DFT results

Within r²SCAN, RuIn3Rb3O8 (R-3m) is found to have an electron density of states mass of 10 m_e, an effective density of conduction states at 300 K of 8.5e+20 per cm³, a distance to the next conduction band of its spin of 0.00 eV, a hole mass of 15 m_e, a hole density of states mass of 14 m_e and an effective density of valence states at 300 K of 1.3e+21 per cm³.
BaMg3Zn (P21/m) was studied in r²SCAN (remark: elastically unstable), where its elastic constant (C46) equals 11.9 GPa.
scandium trialuminide (P63/mmc) was studied in r²SCAN, where its bulk modulus equals 92 GPa. Experimentally, ScAl3 (L12 ordered cubic, Pm-3m) has a bulk modulus of 91.5 GPa (298 K).
Within r²SCAN, InNi9Mn2 (P4/mmm) is found to have an elastic constant (C11) of 250 GPa, an elastic constant (C12) of 144 GPa, an elastic constant (C13) of 150 GPa, an elastic constant (C33) of 243 GPa, an elastic constant (C44) of 126 GPa and an elastic constant (C66) of 128 GPa.
Within r²SCAN, Ag5Cu (P4/mmm) is found to have a mean Bader charge (Cu) of 0.12 e and a mean Bader charge (Ag) of -0.02 e.
Ga4RhRu2Y (R-3m) was studied in r²SCAN, where its nearest neighbours (Rh–Ga) equals 2.51 Å, its nearest neighbours (Ru–Ga) equals 2.52 Å and its nearest neighbours (Y–Ga) equals 2.97 Å.
ZnMgBa (C2/m) was studied in r²SCAN, where its states at the Fermi level per eV per atom of its element (Ba 5d) equals 1.35 and its states at the Fermi level per eV per atom of its element (Zn 3d) equals 0.007.
Pd3In2As (Cmcm) was studied in r²SCAN, where its field gradient Vzz (In) equals -9.65 ×10²¹ V/m², its field gradient's asymmetry (In) equals 0.23, its quadrupole coupling size (In) equals 180 MHz, its highest NQR line (In) equals 29.9 MHz, its field gradient Vzz (As) equals 10.6 ×10²¹ V/m² and its field gradient's asymmetry (As) equals 0.17.